crystal	space group	functional	theoretical widest gap near the Fermi level [eV]	theoretical gap between filled and empty levels [eV]	experiment
ZnCdSSe	P3m1, no. 156	HSE06 hybrid DFT	1.710	1.710	Cd0.5Zn0.5S0.5Se0.5 (wurtzite, P63mc): band gap 2.43 eV (film, 300 K, optical transmission)